At the r²SCAN level, TlGe3TaO9 (space group P-6c2) (remark: without LO-TO splitting) shows a top optical phonon of 988 cm-1. When it is measured, the highest zone-centre phonon is 985 cm⁻¹ (powder, Raman).
According to r²SCAN, trigonal ordered Ga0.5Al0.5N (space group P3m1) (remark: without LO-TO splitting) has a top optical phonon of 720 cm-1.
According to r²SCAN, orthorhombic DyWB4 (space group Pbam) (remark: without LO-TO splitting) has a top optical phonon of 882 cm-1.
According to r2SCAN+U, K2FeF5 (space group C2/m) (remark: without LO-TO splitting) has a top optical phonon of 555 cm-1.